DFT results

compound	symmetry	case	theory	remark	result	expt.
cubic Fe₅Mo₃	Im3̄m	-	EAM (force field)	-	volume 13.1 Å^3/atom	-
tetragonal Sr₃Ti₂SnO₉	P4/mmm	(001) plane strained biaxially by +4.5%, remaining dimensions unchanged	rigid-ion Morse (force field)	-	strain energy Es 50.65 meV per atom; average in-plane stress (tensile positive) 12.70 GPa	-
C	-	sheet, -1.6% biaxial strain in its plane	DFT-PBEsol	doubtful	work function 4.17 eV	-
orthorhombic GaAlNP	Pmm2	-	DFT-PBE	-	bulk elastic modulus 112 GPa	-
monoclinic Mo₄SSe₆Te	Pm	-	PBE+D3(BJ)	-	a-axis length 5.689 Å; unit cell dimension b 3.289 Å; cell parameter along the c axis 12.82 Å; mass density 7.043 g cm⁻³; mean nearest-neighbour distance 2.511 Å; β (conventional cell) 90.02 deg	-
B6N5As	Cm	-	DFT-r2SCAN	-	ΔHf -0.61 eV/atom	-
orthorhombic CoAu₂Ag	Pmm2	biaxially strained by +0.5% in the (001) plane	DFT-PBE	-	volume 16.5 Å^3/atom	-
rhombohedral aluminium carbide	-	+2% axial strain in the [0001] direction	DFT-PBEsol	-	wavenumber of the lowest-lying optical phonon at the Brillouin zone centre (negative if imaginary) 166.8 cm⁻¹	-
NaNb4O5F	P4/mmm	-1% biaxial strain in the (001) plane	DFT-r2SCAN	-	εzz (z normal to the (001) plane) 0.561 %	-
MoO3	-	sheet, +3% biaxial strain in its plane	DFT (LDA)	-	harmonic mean of the directional hole effective masses 1.273 mₑ	-
monoclinic HfNbN₂	C2/m	R3̄m-ordered	DFT (LDA)	-	average DOS within approximately ±0.4 eV of the Fermi level 0.344 states/eV per atom	-
Mg2Cu5	I4/mmm	-	PET-MAD-S 1.6 (machine-learned potential)	-	elastic stiffness coefficient c44 72.23 GPa	-
hexagonal Nb₃Te₄	P6₃/m	biaxially strained by +1% in the (0001) plane	DFT-PBEsol	-	calculated energy gap 0.00 eV	unstrained Nb3Te4 (Nb3Te4 type, P63/m): band gap 0 eV (a metal, no gap)
orthorhombic Ca₃Ce₃Sn₂	Pmmm	-	DFT-PBEsol	-	average DOS within approximately ±0.2 eV of the Fermi level 2.466 states/eV per atom; spin polarization P close to the Fermi level 53.47 %; largest single-site spin moment (m_max) 0.972 μB	-
Ta3Hf2C5	I4/mmm	-	LAK	doubtful: it includes the strain energy of another functional's geometry	ΔHf -0.84 eV/atom	-
orthorhombic disilicon dinitride oxide (Si₂N₂O)	Cmc2₁	biaxially strained by +2% in the (100) plane	PBE+D3(BJ)	-	calculated energy gap 4.92 eV	-
rhombohedral Li₄Ni₃WO₈	R3̄m	-	DFT-r2SCAN	-	magnetic moment 0.38 μB/atom	-
face-centered cubic nickel	-	-	CHGNet 0.3.0 (machine-learned potential)	-	volume 10.8 Å^3/atom	volume 10.94 Å³/atom (diffraction)
demicheleite-(Br) (bismuth sulfide bromide)	-	biaxially strained by -3% in the (100) plane	PBE+D3	-	volume 26.9 Å^3/atom	unstrained BiSBr (Pnma): volume 26.00 Å³/atom (diffraction)
rock-salt lead(II) selenide	Fm3̄m	initialized in the R3m phase	GW (G0W0 from PBE)	-	calculated minimum direct energy gap 0.668 eV	smallest direct gap 0.29 eV (rocksalt, 300 K, direct)
hexagonal W₄GaAlC₂	P6̄m2	+1% axial strain in the [0001] direction	DFT-PBE	-	calculated energy gap 0.00 eV	-
hexagonal niobium phosphide (NbP)	P6₃/mmc	initially NiAs-type	DFT-r2SCAN	-	average DOS within approximately ±0.2 eV of the Fermi level 0.398 states/eV per atom	-
monoclinic Ba₂Cr₂SiO₇	P2₁	-	PBE+U	-	largest single-site spin moment (m_max) 2.980 μB	-
monoclinic KLiMn₃O₆	C2	at a pressure of 12 GPa	PBE+U	-	magnetic moment 0.27 μB/atom	-
monoclinic YScGaN₃	C2/m	-	optB88-vdW	-	electron effective mass m* 0.39 mₑ	-
AlB2-type YB2	P6/mmm	-	DFT-PBE	-	average DOS within approximately ±0.2 eV of the Fermi level 0.325 states/eV per atom; average Fermi velocity 6.038 10⁵ m/s; directionally averaged bare plasma frequency 5.192 eV; Drude ħω_p (ab-plane component) 5.390 eV; unscreened plasma frequency along c 4.772 eV; ρ0λ averaged over transport directions 11.53 10⁻¹⁶ Ω m²	-
rhombohedral SnBi₂S₆	R3	-	PBE+D3(BJ)	-	a-axis length 6.433 Å; cell parameter along the c axis 19.03 Å; mass density 5.325 g cm⁻³; mean nearest-neighbour distance 2.617 Å; smallest first-neighbour distance of sulfur 2.534 Å; largest S–ligand distance in the first coordination shell 2.823 Å	-
rhombohedral In₂GaAlS₆	R3	R3 ordered phase, 75% dissimilar pairs	DFT-PBEsol	-	calculated energy gap 0.93 eV	-
Cu4NH	P-43m	+2.4% biaxial strain in the (001) plane	DFT-PBEsol	-	volume 10.7 Å^3/atom	-
tetragonal WNb₃	P4/mmm	-	PET-OMat-S (machine-learned potential)	without LO-TO splitting	top zone-centre optical mode 237 cm⁻¹	-
defect chalcopyrite zinc indium selenide	-	biaxially strained by +2% in the (001) plane	DFT-PBE	-	calculated minimum direct energy gap 1.064 eV	unstrained ZnIn2Se4 (thiogallate, I-4): smallest direct gap 1.82 eV (300 K, optical)
orthorhombic BaPbHf₂O₆	Amm2	-	DFT-PBE	-	ΔHf -3.01 eV/atom	-